{"formula": "PdAg", "sg": "Fd-3m, cubic", "xc": "EAM (force field)", "average volume per atom [Å³/atom]": 15.7}
{"formula": "GaB2", "sg": "P6/mmm, hexagonal", "xc": "MACE-MPA-0 (machine-learned potential)", "average volume per atom [Å³/atom]": 9.5}
{"formula": "VNbTaO6", "sg": "P42nm, tetragonal", "case": "ferromagnetic order", "xc": "GGA-PBEsol", "average volume per atom [Å³/atom]": 11.2}
{"formula": "NaBiW2S8", "sg": "C2/m, monoclinic", "xc": "PET-MAD-S 1.6 (machine-learned potential)", "average volume per atom [Å³/atom]": 22.8}
{"formula": "PF3", "sg": "P63mc, hexagonal", "case": "P = 4 GPa", "xc": "rev-vdW-DF2", "average volume per atom [Å³/atom]": 13.5}
{"formula": "YbFCl", "sg": "P4/nmm, tetragonal", "case": "P = 3 GPa", "xc": "GGA-PBEsol", "remark": "doubtful: two programs disagree under PBEsol", "average volume per atom [Å³/atom]": 14.7}
{"formula": "Cu2CdSnSeTe3", "sg": "Cm, monoclinic", "xc": "GGA-PBEsol", "average volume per atom [Å³/atom]": 27.9}
{"formula": "Cu2CdSiSe2Te2", "sg": "C2", "xc": "PET-OMAD-S (machine-learned potential)", "average volume per atom [Å³/atom]": 24.5}
{"formula": "Fe7Pd9", "sg": "I4/mmm", "case": "-0.5% biaxial strain in the (110) plane", "xc": "SevenNet-l3i5 (machine-learned potential)", "remark": "not the ground state; doubtful: it relaxed to a cell whose proportions differ from the given one's by over 8%", "average volume per atom [Å³/atom]": 14.0}
{"formula": "WPt2Se4STe", "sg": "Cm, monoclinic", "xc": "GGA-PBEsol", "average volume per atom [Å³/atom]": 20.5}
{"formula": "AlB2", "sg": "P6/mmm, hexagonal", "case": "+1% uniaxial strain parallel to [11-20]", "xc": "r2SCAN+rVV10", "average volume per atom [Å³/atom]": 8.5}
{"formula": "GaScN2", "sg": "P-3m1", "xc": "rev-vdW-DF2", "average volume per atom [Å³/atom]": 12.3}
{"formula": "SrCaZnP2", "sg": "Cmc21, orthorhombic", "case": "-3% (001) biaxial strain", "xc": "GGA-PBEsol", "average volume per atom [Å³/atom]": 22.0}
{"formula": "Ti4FeAu3", "sg": "P4/mmm, tetragonal", "case": "-0.75% (110) biaxial strain", "xc": "GGA-PBEsol", "average volume per atom [Å³/atom]": 15.3}
{"formula": "Ba2LaSbO6", "sg": "R-3, rhombohedral", "xc": "GGA-PBEsol", "average volume per atom [Å³/atom]": 15.9}
{"formula": "Sc2V2SiGe", "sg": "I4mm, tetragonal", "xc": "GAM", "average volume per atom [Å³/atom]": 16.3}
{"formula": "LaCdPb", "sg": "P63mc, hexagonal", "xc": "GGA-PBEsol", "average volume per atom [Å³/atom]": 27.7}
{"formula": "PdAgGa2", "sg": "P4/mmm, tetragonal", "xc": "HSE03", "average volume per atom [Å³/atom]": 15.9}
{"formula": "Sb2S2Te", "sg": "I4/mmm, tetragonal", "xc": "PET-OMAD-S (machine-learned potential)", "average volume per atom [Å³/atom]": 24.6}
{"formula": "BaAg2GeSe3S", "sg": "Cm, monoclinic", "case": "-1.5% (010) biaxial strain", "xc": "r²SCAN", "average volume per atom [Å³/atom]": 25.6}
{"formula": "ZrHf2Al4", "sg": "I4/mmm, tetragonal", "xc": "r²SCAN", "average volume per atom [Å³/atom]": 18.9}
{"formula": "Ta2Te3", "sg": "C2/m", "case": "+1% biaxial strain in the (001) plane", "xc": "r2SCAN+D3(BJ)", "average volume per atom [Å³/atom]": 26.8, "observed": "unstrained Ta2Te3 (C2/m): volume 25.83 Å³/atom (diffraction)"}
{"formula": "BaTlO6I", "sg": "P312, trigonal", "xc": "r²SCAN", "average volume per atom [Å³/atom]": 16.7}
{"formula": "MoMnNi6", "sg": "P-6m2, hexagonal", "xc": "r²SCAN", "average volume per atom [Å³/atom]": 11.4}
{"formula": "CCl3F3Si", "sg": "C2/m, monoclinic", "case": "+1.6% uniaxial strain parallel to [100]", "xc": "SevenNet-l3i5+D3(BJ) (machine-learned potential)", "average volume per atom [Å³/atom]": 21.7, "observed": "unstrained CCl3F3Si (C2/m): volume 21.24 Å³/atom (diffraction)"}
{"formula": "CdHg3Mg4S2Se6", "sg": "Cm, monoclinic", "case": "+1% uniaxial strain parallel to [010]", "xc": "r²SCAN", "average volume per atom [Å³/atom]": 27.0}
{"formula": "ScMnPd2", "sg": "P4/mmm, tetragonal", "xc": "MS1", "average volume per atom [Å³/atom]": 15.9}
{"formula": "Ba2Zn7Al", "sg": "P-4m2, tetragonal", "xc": "HSE", "average volume per atom [Å³/atom]": 22.9}
{"formula": "InS", "sg": "P63/mmc, hexagonal", "case": "P = 4 GPa", "xc": "rev-vdW-DF2", "average volume per atom [Å³/atom]": 24.3, "observed": "InS (Pnnm) at ambient pressure: volume 23.29 Å³/atom (diffraction)"}
{"formula": "Hf2ZrPd4Ge2Si2", "sg": "Immm, orthorhombic", "xc": "GGA-PBEsol", "average volume per atom [Å³/atom]": 16.1}
{"formula": "TaV2C2", "sg": "R-3m", "xc": "PET-MAD-S 1.6 (machine-learned potential)", "average volume per atom [Å³/atom]": 11.0}
{"formula": "RuCoNi2Si8", "sg": "R-3m, rhombohedral", "xc": "HSE", "average volume per atom [Å³/atom]": 13.2}